hcp gold (P63/mmc), (0001)-oriented surface, 12.0 Å film
functional: DFT (LDA)
density of states within about 0.2 eV of the Fermi level: 0.323 states/eV per atom

hexagonal germanium (P63/mmc), (0001)-oriented surface, 7.4 Å film
functional: LDA (VWN)
density of states within about 0.2 eV of the Fermi level: 0.485 states/eV per atom

monoclinic Mo4STe7 (Pm), freestanding sheet, 1 layer
functional: vdW-DF-cx
density of states within about 0.2 eV of the Fermi level: 0.317 states/eV per atom

hexagonal Ti3Pb (P63/mmc), (0001)-oriented surface, 4.7 Å film
functional: DFT-PBEsol
density of states within about 0.2 eV of the Fermi level: 1.986 states/eV per atom

rock-salt silicon carbide (Fm-3m), (0 0 1)-oriented surface, 16.2 Å film
functional: DFT-PBE
density of states within about 0.2 eV of the Fermi level: 0.218 states/eV per atom

rock-salt lanthanum antimonide, (0 0 1)-oriented surface, 13.1 Å film
functional: rev-vdW-DF2
remark: doubtful
density of states within about 0.2 eV of the Fermi level: 0.119 states/eV per atom

Ag3Sn, (100) film, about 7 Å thick
functional: DFT (LDA)
remark: doubtful
density of states within about 0.2 eV of the Fermi level: 0.306 states/eV per atom

W (Im-3m), (110) surface, 11.2 Å film
functional: DFT-PBE
density of states within about 0.2 eV of the Fermi level: 0.698 states/eV per atom

α-Sn (Fd-3m), (001) surface, 16.3 Å film, hydrogen-capped
functional: DFT-PBE
density of states within about 0.2 eV of the Fermi level: 0.021 states/eV per atom

tantalum nitride, thin film exposing the (11-20) face, about 7 Å thick, with W for the outermost Ta
functional: RPBE
density of states within about 0.2 eV of the Fermi level: 0.520 states/eV per atom

WMo2, thin film exposing the (110) face, about 9 Å thick
functional: DFT (LDA)
density of states within about 0.2 eV of the Fermi level: 0.848 states/eV per atom

indium, thin film exposing the (110) face, about 13 Å thick, with Ag for the outermost In
functional: PW91
density of states within about 0.2 eV of the Fermi level: 0.366 states/eV per atom

orthorhombic Ni2GeSi (Pmm2), (1 1 0)-oriented surface, 4.6 Å film
functional: vdW-DF-cx
density of states within about 0.2 eV of the Fermi level: 0.402 states/eV per atom

orthorhombic MoGeSi (Cmcm), (0 0 1)-oriented surface, 11.6 Å film
functional: DFT-PBE
density of states within about 0.2 eV of the Fermi level: 0.595 states/eV per atom

RuCoSi2 (P21)
functional: DFT-PBEsol
density of states within about 0.2 eV of the Fermi level: 0.598 states/eV per atom
spin polarisation near the Fermi level: -12.56 %
largest spin moment on one atom: 0.555 μB

Pb3Si2C3 (P3m1)
functional: WC
density of states within about 0.2 eV of the Fermi level: 0.198 states/eV per atom

cubic diruthenium phosphide (Fm-3m), (1 1 1)-oriented surface, 12.7 Å film
functional: DFT (LDA)
density of states within about 0.2 eV of the Fermi level: 1.292 states/eV per atom

CoNiCu (Imm2), (010) surface, 5.3 Å film
functional: DFT-PBE
density of states within about 0.2 eV of the Fermi level: 1.247 states/eV per atom
spin polarisation near the Fermi level: -74.12 %
largest spin moment on one atom: 1.841 μB

orthorhombic TiNbO4 (Cmmm), (1 0 0)-oriented surface, 10.0 Å film
functional: DFT-r2SCAN
remark: doubtful: the average over energy may be far from the value at the Fermi level itself, and can even change the other way
density of states within about 0.2 eV of the Fermi level: 0.380 states/eV per atom

hexagonal AgCuAl2 (P-6m2), (11-20)-oriented surface, 8.5 Å film
functional: DFT-PBE
density of states within about 0.2 eV of the Fermi level: 0.352 states/eV per atom

TiCrO4 (Cmmm), (100) surface, 6.4 Å film
functional: optB88-vdW
density of states within about 0.2 eV of the Fermi level: 0.405 states/eV per atom
spin polarisation near the Fermi level: 100 %
largest spin moment on one atom: 1.914 μB

tetragonal EuSrO2 (P4/mmm)
functional: DFT-r2SCAN
remark: doubtful
density of states within about 0.2 eV of the Fermi level: 0.285 states/eV per atom
spin polarisation near the Fermi level: 90.59 %

gamma-nickel
functional: DFT-PBEsol
density of states within about 0.2 eV of the Fermi level: 1.643 states/eV per atom
mean Fermi velocity: 2.885 10⁵ m/s
spin polarisation near the Fermi level: -79.76 %
largest spin moment on one atom: 0.653 μB
lab value: ordered moment 0.6 μB (for Ni, reduced to saturation at 0 K)

Mo2Re (Fmmm), (100) surface, 7.8 Å film
functional: vdW-DF-cx
density of states within about 0.2 eV of the Fermi level: 1.164 states/eV per atom

tetragonal ZrWTe8 (P422), (1 1 0)-oriented surface, 9.1 Å film
functional: DFT-PBE
density of states within about 0.2 eV of the Fermi level: 0.431 states/eV per atom

tetragonal YFe2B2 (I4/mmm), (1 0 0)-oriented surface, 3.6 Å film
functional: vdW-DF-cx
density of states within about 0.2 eV of the Fermi level: 0.718 states/eV per atom
spin polarisation near the Fermi level: -35.43 %
largest spin moment on one atom: 2.013 μB

orthorhombic MnCoNi2 (Pmmm), (1 1 0)-oriented surface, 6.1 Å film
functional: DFT-PBEsol
remark: not the ground state; doubtful
density of states within about 0.2 eV of the Fermi level: 1.152 states/eV per atom
spin polarisation near the Fermi level: -43.73 %
largest spin moment on one atom: 3.418 μB

orthorhombic NiIn4 (Ccce), (1 1 0)-oriented surface, 8.2 Å film
functional: DFT-PBE
remark: doubtful
density of states within about 0.2 eV of the Fermi level: 0.523 states/eV per atom

tetragonal Sc3Pb (I4/mmm), (1 0 0)-oriented surface, 4.3 Å film
functional: BLYP
density of states within about 0.2 eV of the Fermi level: 1.862 states/eV per atom

tetragonal VWGe2Si2 (P4/mmm), (1 1 0)-oriented surface, 4.6 Å film
functional: DFT-r2SCAN
density of states within about 0.2 eV of the Fermi level: 0.678 states/eV per atom

L12 ZrIr3 (Pm-3m)
functional: PW91
density of states within about 0.2 eV of the Fermi level: 0.716 states/eV per atom
mean Fermi velocity: 5.020 10⁵ m/s

hexagonal Al4P2S3 (P-6m2), (11-20)-oriented surface, 11.3 Å film
functional: vdW-DF-cx
density of states within about 0.2 eV of the Fermi level: 0.166 states/eV per atom